First-principles data

compound, symmetry, system, method, mean atomic volume [Å³ per atom], measured
Sr2ZrTiO6, P4/mmm, at 4 GPa, PET-MAD-S 1.6 (machine-learned potential), 13, -
alpha-GeSe, Pnma, -, LDA, 21, volume 22.91 Å³/atom (diffraction)
rhombohedral Al2NP, No. 160, under biaxial strain of -2.4% in the (0001) plane, TPSS, 15, -
tetragonal W2Hf2CaS6, No. 123, P = 10 GPa, CHGNet 0.3.0 (machine-learned potential), 17, -
orthorhombic Sn3AlBa4, No. 25, under biaxial strain of +2.4% in the (001) plane, PBE, 41, -
cubic AlTi3B, No. 221, -, MACE-MPA-0 (machine-learned potential), 15, -
LaBiS3, P3m1, -, PBE, 27, -
In2PSb, R3m, +0.75% uniaxial strain along [0001], CHGNet 0.3.0 (machine-learned potential), 31, -
trigonal ZnCdS2, No. 156, -, PET-MAD-S 1.6 (machine-learned potential), 22, -
monoclinic AlIn5N6, No. 8, -, PBE, 15, -
tetragonal Sn3ZnO4, No. 99, P = 1.5 GPa, PET-OMAD-S+D3(BJ) (machine-learned potential), 15, -
tetragonal BiNa, No. 123, -, r2SCAN, 28, -